{"formula": "orthorhombic FeAsSe", "sg": "Pmn21", "xc": "PBEsol", "net moment [μB per atom]": 0.00}
{"formula": "tetragonal cupric selenite", "sg": "P4/nmm", "xc": "r²SCAN+rVV10", "net moment [μB per atom]": 0.00, "lab value": "CuSeO3 (Pnma): saturation moment per atom 0.16 μB (powder, SQUID magnetometry in 1 T)"}
{"formula": "HfZrIr", "sg": "I4/mmm", "xc": "r2SCAN", "net moment [μB per atom]": 0.00}
{"formula": "NiPt2Zn", "sg": "P4/mmm", "xc": "r2SCAN", "net moment [μB per atom]": 0.30}
{"formula": "rhombohedral ZrFeBe2", "sg": "R-3m", "xc": "r2SCAN", "net moment [μB per atom]": 0.40}
{"formula": "hexagonal CaV2B6", "sg": "P6/mmm", "xc": "PBE", "net moment [μB per atom]": 0.00}
{"formula": "cubic VMn3", "sg": "Fm-3m", "xc": "r2SCAN", "net moment [μB per atom]": 0.18}
{"formula": "tetragonal MgZnS2", "sg": "P-4m2", "xc": "HSE06", "net moment [μB per atom]": 0.00}